HSE06@PBE gives defect chalcopyrite zinc indium telluride (external pressure of 6 GPa) a computed E_g of 1.2 eV. Experimentally, ZnIn2Te4 (I-4) at ambient pressure has a band gap of 1.4 eV (roughly, a direct gap, at an unstated temperature, by optical absorption). GW (G₀W₀@PBE) gives ordered MoSe1.75Te0.25 (Pm) (biaxially strained by +1.5% in the (001) plane) a computed E_g of 0.9 eV. r2SCAN+SOC predicts that intermetallic Ta2Al (P42/mnm) (in the V2Al lattice) has a computed E_g of 0.0 eV. GW (G₀W₀@PBE) gives perovskite potassium zinc trifluoride (Pm-3m) a computed E_g of 7.3 eV.